compound	symmetry	system	theory	remark	mean atomic volume [Å3/atom]	experiment
neptunium (Np)	P4/nmm, No. 129	+1% isotropic strain within the (001) plane	PBEsol	-	17.9	unstrained Np (Pnma): volume = 19.22 Å³/atom (diffraction)
Ti3VRu4	P4/mmm	-	MACE-MPA-0 (machine-learned potential)	-	14.3	-
potassium tungsten oxide (K$_4$WO$_5$)	I4, No. 79	-	r²SCAN	-	17.5	-
Ga$_3$Al$_5$PAs$_7$	R3m, No. 160	-	r²SCAN	-	22.5	-
Ca5Pb4Al	P4/mmm	at 2 GPa	HSE06	-	27.8	-
strontium nickel bromide (SrNiBr$_6$)	R-3, No. 148	-	PET-OMAD-S (machine-learned potential)	-	27.6	-
Y-Ru-Zn compound Y$_3$Ru$_2$Zn$_4$	C2/m, No. 12	+3% isotropic strain within the (001) plane	r²SCAN	-	20.0	-
VSTe	P2/m	-	rVV10	-	21.9	-
Sc2MoO6	I-42m	-	HSE06	-	12.1	-
Mn-Ni compound Mn$_3$Ni$_5$	Cmmm, No. 65	-	PET-OMat-S (machine-learned potential)	-	11.7	-
C10H8N2S2	P21/c	at 3 GPa	HSE06+D3	-	9.3	C10H8N2S2 (P21/c) at ambient pressure: volume = 10.94 Å³/atom (153 K, diffraction)
Fe-Co-Pt compound Fe$_5$Co$_4$Pt	P4/mmm, No. 123	-	EAM (force field)	doubtful: it relaxed to a cell whose proportions differ from the given one's by over 8%	11.5	-